Compound, Theory, Average volume per atom [Å3/atom], experiment
cubic perovskite AgTaO3, DFT-PBEsol, 12.4, AgTaO3 (R3c): volume = 12.10 Å³/atom (diffraction)